Computed values

At the DFT-PBEsol level, the (110) face of HfTiC₂ (hafnium titanium carbide) (P4/mmm, No. 123) (slab thickness = 8.9 Å) shows an E_surf of 1.8 J/m2.
According to PBE+D3, phosphorus incorporated on the oxygen sublattice (P_O) (site 2 of 2) in tin(IV) oxide (Cmmm, No. 65) (doped with 6.25% phosphorus and biaxially strained by -2.4% in the (110) plane) has a total spin magnetic moment of the cell of 0.989 μB and a max. atomic spin moment ms of 0.760 μB.
According to DFT-r2SCAN, the neutral nitrogen self-interstitial (Nᵢ) in CNNb₂ (P3̄m1, No. 164) (36-atom host supercell) has an average DOS within approximately ±0.4 eV of the Fermi level of 0.363 states/eV per atom.
According to DFT-r2SCAN, the (110) face of hafnium zirconate (I4₁/a, No. 88) (slab thickness = 7.1 Å) has an ionization potential (IP) of 5.9 eV.
According to DFT-PBEsol, elpasolite (dipotassium sodium aluminum hexafluoride) has a V/N of 13 Å³ per atom. Measurements on K2NaAlF6 (Fm-3m) find a volume of 13.36 Å³/atom (diffraction).
According to AM05, N₅TaTi₂VZr (Imm2, No. 44) has a net magnetization of 0.0 Bohr magnetons per atom.
According to HSEsol, the (100) face of AuPS₄ (I4̄, No. 82) (slab thickness = 6.6 Å) has a CBM depth below vacuum of 5.1 eV.
According to DFT-PBE, a free-standing 2D crystal of S₅Sc₆Se₃Te (remark: doubtful: it includes the strain energy of another functional's geometry) has a mixing energy relative to isostructural Sc₂SeTe₂ and Sc₂SeS₂ sheets of 1.057 meV per atom.
According to DFT-r2SCAN, the neutral oxygen self-interstitial (Oᵢ) in rutile (titanium(IV) oxide) (24-atom host supercell) has a maximum host-atom displacement Δr_max of 0.546 Å.
At the DFT-PBEsol level, Hf3WO8 (P1) shows an E_f of -3.2 eV atom⁻¹.
At the DFT-r2SCAN level, the (100) surface of beta-Ga2O3 (C2/m) (18.2 Å film) shows an ionization potential (IP) of 7.4 eV.
According to rVV10, a free-standing 2D crystal of GeO₃Ti (R3̄, No. 148) (2-layer) has an ionization potential (IP) of 5.5 eV.
According to PBE+D4, Bi₆SeTe₅ (P3m1, No. 156) has an E_f of -0.2 eV atom⁻¹.
According to r2SCAN+D3(BJ), BiS₄Sb₅Te₅ (P1, No. 1) has an a-axis length of 4.118 Å, a cell length b of 10.12 Å and a c-axis lattice parameter of 11.35 Å.
According to DFT (LDA), the (001) face of SC16 aluminium arsenide (slab thickness = 10.4 Å) has a theoretical Eg^dir of 1.408 eV. Measurements on bulk AlAs (zincblende, F-43m) find a smallest direct gap of 3.03 eV (300 K, excitonic gap, high impurity content, photoluminescence).
According to DFT-PBEsol, the (101̄0) face of w-boron nitride (P6₃mc, No. 186) (slab thickness = 11.0 Å) has a CBM depth below vacuum of 2.7 eV. When BN (cubic, F-43m) is measured, the electron affinity is -0.3 eV.
At the DFT-PBEsol level, Cu3In2AlO6 (C2/m) shows an E_f of -1.4 eV atom⁻¹.
At the vdW-DF-cx level, the (001) face of MoCr₂Si₆ (molybdenum chromium silicide) (C222, No. 21) (slab thickness = 12.9 Å) (remark: doubtful: it includes the strain energy of another functional's geometry) shows an E_surf of 2.3 J/m2.
At the DFT-PBEsol level, the (100) face of RuCuAl₄ intermetallic (I422, No. 97) (slab thickness = 8.9 Å) shows a work function of 4.3 eV.
According to PW91, the (112̄0) face of InGaTe₂ (indium gallium telluride) (R3̄m, No. 166) (slab thickness = 8.3 Å) has a theoretical Eg of 0.0 eV.
At the DFT-PBEsol level, the (11-20) surface of Sc2CuGeN4 (P-6m2) (8.5 Å film) shows a work function of 4.0 eV.
According to SCAN, the neutral sulfur vacancy (V_S) (site 2 of 4) in HgZnGa₄S₈ (mercury zinc gallium sulfide) (P1, No. 1) (relative to the pure elements, supercell of 28 atoms) (remark: doubtful: it includes the strain energy of another functional's geometry) has a defect formation energy of 3.1 eV.
At the PET-OMat-S (machine-learned potential) level, the (110) face of Ni₂ZnCu intermetallic (Fm3̄m, No. 225) (slab thickness = 6.0 Å) shows an E_surf of 1.7 J/m2.
At the DFT-PBEsol level, the neutral nitrogen vacancy (V_N) in TaMoN₂ (tantalum molybdenum nitride) (P3̄m1, No. 164) (relative to the pure elements, supercell of 36 atoms) shows a defect formation energy of 2.9 eV.
At the PBE+D3(BJ) level, a free-standing 2D crystal of 4Hc-tantalum(IV) selenide (P6₃mc, No. 186) (4-layer) shows a mean nearest-neighbour distance of 2.595 Å, a thickness d from the bottommost to the topmost atom of 22.04 Å and a mean interlayer spacing ⟨d⟩ of 6.222 Å.
According to DFT-PBEsol, the (100) face of GeSc₂Se₂Te₂ (Imm2, No. 44) (slab thickness = 8.4 Å) has a CBM depth below vacuum of 4.2 eV.
At the PBE+D3(BJ) level, oxygen incorporated on the nitrogen sublattice (O_N) (site 2 of 2) in B₃N₂P (R32, No. 155) (1-in-12 replacement) (remark: doubtful) shows a total spin magnetic moment of the cell of 0.337 μB and a max. atomic spin moment ms of 0.019 μB.
At the DFT-PBE level, Mn substituting for Fe in V6FeNi (Pm-3) (1 in 4) shows an average DOS within approximately ±0.4 eV of the Fermi level of 1.039 states/eV per atom.
At the DFT (LDA) level, the (001) face of B1 silver monochloride (slab thickness = 10.9 Å) shows an ionization potential (IP) of 5.9 eV. Measurements on AgCl (Fm-3m) find an ionisation energy of 7.55 eV (UPS).
According to rSCAN, a free-standing 2D crystal of SSb₄SeTe₄ (remark: doubtful) has a CBM depth below vacuum of 4.8 eV.
At the DFT-PBE level, SiSn (F4̄3m, No. 216) shows a V/N of 28 Å³ per atom.
According to DFT-r2SCAN, Al substituting for Si (site 1 of 2) in SnSi4Ge5 (I-4m2) (1 in 12) has a theoretical width of the largest electronic gap close to EF of 0.361 eV and a theoretical HOMO-LUMO energy gap ΔEHL of 0.000 eV.